Formula  Symmetry  System  Theory  Average volume per atom [A^3/atom]  expt.
LaBa2SbO6  R-3  -  MACE-MPA-0+D3(BJ) (machine-learned potential)  16  -
CaCu5-type Co5La  -  biaxial ε_∥ = +1%, (0001) plane  DFT (PBE)  15  unstrained Co5La (P6/mmm): volume 14.96 Å³/atom (diffraction)
Mo2WTa2  I4mm  biaxial ε_∥ = +1.5%, (001) plane  DFT (PBE)  17  -
Ga2AsSb  P-4m2  at 2 GPa  DFT (PBE)  21  -
Al2Ni9Pd  P4/mmm  biaxial ε_∥ = -2%, (001) plane  EAM (force field)  12  -
RbPbI2Br  P4/mmm  -  PET-OMat-S (machine-learned potential)  49  -
Cd2SeSO8  Amm2  -  MACE-MPA-0 (machine-learned potential)  15  -
Zn3CdS2Se2  R3m  biaxial ε_∥ = -1.2%, (11-20) plane  DFT (r2SCAN)  22  -
PtIrW2  Pmm2  biaxial ε_∥ = -1.5%, (100) plane  DFT (PBEsol)  15  -
K2Au3  Immm  +1.2% biaxial strain in the (001) plane  DFT (PBEsol)  27  unstrained K2Au3 (Immm): volume 27.04 Å³/atom (diffraction)
Mo2WVSi8  I-4m2  -  DFT (PBEsol)  13  -
Rb3NaH4  Fmm2  -  PET-MAD-S 1.6 (machine-learned potential)  24  -